First-principles data

When KNiO₆I (space group P312) (-1.2% uniaxial strain along [0001]) is calculated with DFT (LDA), the average electron effective mass is 2.71 m0.
When LaAu2Zn2 (space group I4/mmm) is calculated with DFT (PBEsol), the computed E_gap is 0.00 eV.
When KYbSe2 (space group P63/mmc) is calculated with hybrid DFT (HSE06), the average electron effective mass is 0.50 m0.
When La₂CuAu₃Pb₄ (space group P4̄m2) is calculated with DFT (PBEsol), the E_f is -0.35 eV atom⁻¹.
When MnPt₃ (space group P6₃/mmc) is calculated with DFT (PBEsol), the bulk modulus K is 234 GPa.
We ran DFT (r2SCAN) on ordered AlP₀.₁₂₅As₀.₆₂₅Sb₀.₂₅ (space group R3m) and found that its V/N is 24.1 Å3/atom.
We ran HISS on TiInF₆ (space group R3̄m) and found that its V/N is 12.5 Å3/atom.
We ran MACE-MPA-0 (machine-learned potential) on In5GaAl2N2P6 (space group Cm) (+2% uniaxial strain along [001]) and found that its energy relative to the unstrained structure is 2.632 meV per atom and its applied uniaxial stress (σ > 0 for tension) is 1.970 GPa.
We ran AM05 on hcp Fe (space group P63/mmc) (+1.2% shear strain between [11-20] and [1-100]) and found that its computed E_gap is 0.00 eV. When unstrained Fe (Im-3m) is measured, the band gap is 0 eV (a metal, no gap).
When Cd2Mg6S5Te3 (space group P3m1) (+1% biaxial strain in the (0001) plane) is calculated with DFT (r2SCAN), the V/N is 27.3 Å3/atom.
When Sc₂BiSbTe₆ (space group Cm) is calculated with HSE06+D3(BJ) (remark: doubtful: it includes the strain energy of another functional's geometry), the E_f is -0.80 eV atom⁻¹.
We ran DFT (r2SCAN) on GeSiC (space group Ima2) (at 1.5 GPa) and found that its average DOS within approximately ±0.2 eV of the Fermi level is 0.361 states/eV per atom.
When MgSc₂S₄ (space group R3̄m) (+5.4% shear strain between [11-20] and [1-100]) is calculated with MGGAC, the computed lowest direct band-gap energy E_dir is 2.760 eV. In the lab, unstrained MgSc2S4 (Fd-3m) shows a band gap of 3.0 eV (powder, 300 K, optical).
We ran DFT (PBEsol) on MgCo₂Ge (space group P4/mmm) and found that its magnetic moment per atom is 0.03 μB per atom.
When MnIr₃Al₂ (space group P3̄m1) (at 20 GPa) is calculated with DFT (PBEsol), the unit cell dimension a is 4.139 Å, the c-axis lattice parameter is 5.071 Å, the calculated density is 15.13 g cm⁻³, the mean nearest-neighbor separation is 2.526 Å, the shortest Mn–neighbor distance in the first coordination shell is 2.535 Å and the largest Mn–ligand distance in the first coordination shell is 2.541 Å.
When ScZrBi (space group I4/mmm) is calculated with MACE-MPA-0 (machine-learned potential), the V/N is 24.4 Å3/atom.
When Fe3Co2Ga3 (space group R3m) (at 3 GPa) is calculated with DFT (PBEsol), the average DOS within approximately ±0.2 eV of the Fermi level is 0.928 states/eV per atom and the max. atomic spin moment ms is 2.547 μ_B.
When rutile WO₂ (space group P4₂/mnm) (at 4.5 GPa) is calculated with DFT (PBEsol), the V/N is 10.8 Å3/atom. In experiments on WO2 (P21/c) at ambient pressure, the volume is 11.09 Å³/atom (diffraction).
We ran OFR2 on YCuS₂ (space group Pnma) (remark: doubtful: it includes the strain energy of another functional's geometry) and found that its ΔE (vs. C2/m phase) is 6.47 meV per atom.
When Zr₄FeNi (space group I422) is calculated with mBEEF, the E_f is -0.21 eV atom⁻¹.
We ran DFT (r2SCAN) on CaRuC (space group P4/nmm) (at 1.5 GPa) and found that its average DOS within approximately ±0.2 eV of the Fermi level is 0.435 states/eV per atom.
We ran hybrid DFT (HSE06) on NbCr₃Al₂C₂ (space group P3m1) (remark: doubtful: the average over energy may be far from the value at the Fermi level itself, and can even change the other way) and found that its average DOS within approximately ±0.2 eV of the Fermi level is 0.304 states/eV per atom.
When Ti₂Ru₃Ni₂Al₃ (space group P4mm) is calculated with hybrid DFT (HSE06) (remark: doubtful: it includes the strain energy of another functional's geometry), the E_f is -0.87 eV atom⁻¹.
We ran PBEsol+SOC on Ag₂ZnSiSSe₃ (space group Cm) (on the lattice of Ag2CdSiSSe3) and found that its computed lowest direct band-gap energy E_dir is 0.239 eV.
When C16Co3CrNO14 (space group P21/m) (at 6 GPa) is calculated with r2SCAN+rVV10, the V/N is 11.9 Å3/atom.
When Pt₂Ni (space group Immm) (no spin) is calculated with WC (remark: doubtful: it includes the strain energy of another functional's geometry), the energy with respect to the ferromagnetically initialized state is 32.26 meV per Ni atom.
When C₉H₇P₃ (space group P1̄) is calculated with r2SCAN+D3(BJ), the calculated density is 1.393 g cm⁻³, the mean nearest-neighbor separation is 1.236 Å, the unit cell dimension a is 3.997 Å, the unit-cell edge length b is 9.286 Å, the c-axis lattice parameter is 13.62 Å and the mean radius of the first coordination shell around the phosphorus site is 1.698 Å.
When SnO₂ (space group I4/m) is calculated with DFT (PBEsol), the V/N is 15.2 Å3/atom. As measured, SnO2 (P42/mnm) has a volume of 11.92 Å³/atom (diffraction).
When Zr₂NiRu (space group Pmc2₁) is calculated with hybrid DFT (HSE06), the computed E_gap is 0.00 eV.
We ran DFT (r2SCAN) on Pb₃Hg₄STe₆ (space group R3m) (remark: doubtful: the gap is so narrow that the bands may be inverted) and found that its directionally averaged hole effective mass (harmonic mean) is 0.126 m0.
When TiMoTaC₃ (space group P3m1) is calculated with rSCAN (remark: doubtful: it includes the strain energy of another functional's geometry), the E_f is -0.61 eV atom⁻¹.
When RaP2O6 (space group P-31m) is calculated with MS-PBEl (remark: doubtful), the directionally averaged hole effective mass (harmonic mean) is 2.757 m0.